DFT results

According to MACE-MPA-0 (machine-learned potential), Co_Pt in HfPtNi4 [F-43m] (1 of 4 replaced) has a substitution energy of 1.5 eV.
According to DFT-PBEsol, Mn3Ir3Co3Pb2Si [Imm2] has an energy of formation of 0.0 eV per atom.
According to GW (G0W0@r²SCAN), a two-dimensional crystal of MgTe (magnesium telluride) [R-3m] (number of layers: 2) has a calculated smallest direct gap of 4.689 eV. As measured, bulk MgTe (F-43m) has a band gap of 3.6 eV.
According to optB86b-vdW, LiNi2Si [Fm-3m] has a density of states within about 0.2 eV of the Fermi level of 0.568 states/eV per atom and a mean Fermi velocity of 5.218 10⁵ m/s.
According to DFT-r2SCAN, CuRhAl3 [P3m1] has a density of states within about 0.4 eV of the Fermi level of 0.227 states/eV per atom and an energy of mixing from Cu2Al3 and Rh2Al3 in the P-3m1 structure of -108.6 meV/atom.
At the DFT-PBEsol level, Mn_Co (site 1 of 2) in Ru7Co3 [P-6m2] (16.7% Mn-doped) (remark: doubtful) shows a net spin moment of the cell of 5.766 μB.
At the DFT (LDA) level, a GeSiO4(001) slab [P-42_1m] (11.2-Å-thick slab) shows an electron affinity of 5.6 eV.
At the DFT-r2SCAN level, a (110) surface slab of FeCo5Al4 (around 8 Å in thickness) shows a calculated band gap of 0.0 eV.
According to DFT-HSE06, LaRhSiN [P4/nmm] (remark: doubtful: it includes the strain energy of another functional's geometry) has an energy of formation of -1.4 eV per atom.
According to optB88-vdW, V_O^{0} (site 2 of 6) in angelellite (Fe4As2O11) [P-1] (supercell of 34 atoms) (remark: not the ground state) has a net spin moment of the cell of 36 μB and a largest spin moment on one atom of 3.947 μB.
According to DFT-PBEsol, Au8CdInSb6 [Immm] has a calculated band gap of 0.0 eV.
At the DFT-PBEsol level, Cd_Sb in a sheet of Bi4Sb2SeTe8 (1 of 4 replaced) (remark: doubtful: the cells may differ in a second way, such as a distortion that only some of them made, so their differences needn't come from the stated change) shows a mean distance from the doped site to its 6 nearest neighbours of 3.104 Å.
According to DFT (LDA), Pb_Ge in hexagonal Fe3Ge (16.7% Pb-doped) has a density of states within about 0.4 eV of the Fermi level of 0.773 states/eV per atom, a spin polarisation near the Fermi level of -31.96 %, a net spin moment of the cell of 39.24 μB and a largest spin moment on one atom of 2.265 μB.
At the DFT-r2SCAN level, Fe5Ag4Ni [Pmmm] shows a density of states within about 0.4 eV of the Fermi level of 0.651 states/eV per atom, a spin polarisation near the Fermi level of -60.76 % and a largest spin moment on one atom of 3.047 μB.
According to HSE12s, V_Ga^{0} in Ba2GaBi5 [I4mm] (supercell of 32 atoms) has a density of states within about 0.4 eV of the Fermi level of 0.467 states/eV per atom.
At the r²SCAN+D3(BJ)-ATM level, a CuGe3As4(010) slab [Pmn2_1] (13.3-Å-thick slab) shows a density of states within about 0.2 eV of the Fermi level of 0.353 states/eV per atom.
At the HLE17 level, a SrAuBi(11-20) slab [P-6m2] (7.2-Å-thick slab) (remark: doubtful) shows a work function of 4.0 eV.
At the DFT-HSE06 level, a (101) surface slab of MgZr2Au3 (t_film ≈ 12 Å, surface ∥ parent {301}_tet, Ag replacing the outermost Au) shows a calculated band gap of 0.0 eV.
According to HSE12, Sr2Pt4CuAl3 [P-4m2] has a density of states within about 0.4 eV of the Fermi level of 0.355 states/eV per atom.
According to DFT-r2SCAN, a MgNi3(0001) slab [P6_3/mmc] (4.1-Å-thick slab) has a density of states within about 0.2 eV of the Fermi level of 1.066 states/eV per atom, a spin polarisation near the Fermi level of -61.76 %, a largest spin moment on one atom of 0.644 μB and an orbital moment of the most magnetic element of 0.049 μB.
At the r²SCAN+D3(BJ)-ATM level, Zn substituting for Hg (site 1 of 2) in LiHg2AlSe4 [I-4] (1 in 10) shows a substitution energy of -1.2 eV.
At the DFT-r2SCAN level, Al substituting for Te in TeO3 [R-3c] (1 in 8) shows a lattice constant a of 4.925 Å, a lattice constant c of 13.17 Å, a mean distance from the doped site to its 6 nearest neighbours of 1.877 Å and a change in volume per atom of -0.118 %.
At the HSEsol level, Sn_In in Np2Ni2In [P4/mbm] (1 of 6 replaced) (remark: not the ground state) shows a density of states within about 0.4 eV of the Fermi level of 0.535 states/eV per atom, a spin polarisation near the Fermi level of 15.11 %, a net spin moment of the cell of 47.23 μB and a largest spin moment on one atom of 3.540 μB.
According to DFT-r2SCAN, a SrH4N2(110) slab [I4_1/amd] (7.7-Å-thick slab) has a surface energy of 0.4 J/m².